Simulation summary

L10 PdPt by PBEsol => volume 14.7 Å³ per atom
TiNbN2 (P-6m2, No. 187) by PET-OMat-S (machine-learned potential) => elastic constant C44 154.6 GPa, Poisson's ratio (Hill average) 0.228, longitudinal speed of sound in a polycrystal 8.905 km/s, transverse speed of sound in a polycrystal 5.285 km/s, elastic Debye temperature 795.9 K
reidite (ZrSiO4) (I41/a) by rigid-ion Morse (force field) => volume 9.9 Å³ per atom [experiment: volume = 10.09 Å³/atom (diffraction)]
BeO (P42/mnm) by GW (G0W0@PBE) => computed smallest direct gap 10.02 eV [experiment: BeO (P63mc): band gap = 10.6 eV]
BaMg2Sb2 (P-3m1, No. 164), constrained to the BaMg2Bi2 lattice by PBEsol => mean electron mass 0.32 electron masses
RbTlO2 (R-3m, No. 166) by PBEsol => energy of formation -1.08 eV per atom
HAlO2 (Pmn21, No. 31), ε_biax = +3% in the (001) plane, all other strains zero by PBE+D3(BJ) (remark: doubtful) => hole mass (harmonic mean over directions) 1.958 m_e
TaRhCo2 (P4/mmm, No. 123) by PET-OMAD-S (machine-learned potential) => shear modulus (Hill average) 141.2 GPa, Young's modulus (Hill average) 355.2 GPa, elastic constant C11 383.3 GPa, elastic constant C12 205.5 GPa, elastic constant C13 164.6 GPa, elastic constant C33 364.1 GPa
NbZrN2 (P-6m2) by PET-MAD-S 1.6 (machine-learned potential) => energy of formation -1.66 eV per atom
zinc-blende AlAs, -1.2% uniaxial deformation along [110] by PBEsol+D3 => computed band gap 1.21 eV [experiment: unstrained AlAs (F-43m): band gap = 2.16 eV]
Al2NP (R-3m) by RPBE => density of states within about 0.2 eV of the Fermi level 0.199 states/eV per atom, mean Fermi velocity 8.057 10⁵ m/s, Drude plasma energy (mean over directions) 5.486 eV, Drude plasma energy (in the basal plane) 5.943 eV, Drude plasma energy (along c) 4.433 eV, resistivity times mean free path, ρλ (mean over directions) 14.14 10⁻¹⁶ Ω m²
rock-salt TiC by PBEsol => bulk modulus 269 GPa [experiment: bulk modulus = 242 GPa (cubic, polycrystal, 293 K)]